{"compound": "D03 Fe3Ga", "space_group": "Fm-3m, #225", "method": "DFT-r2SCAN", "lattice parameter a [angstrom]": 5.794, "lab value": "a = 5.812 Å"}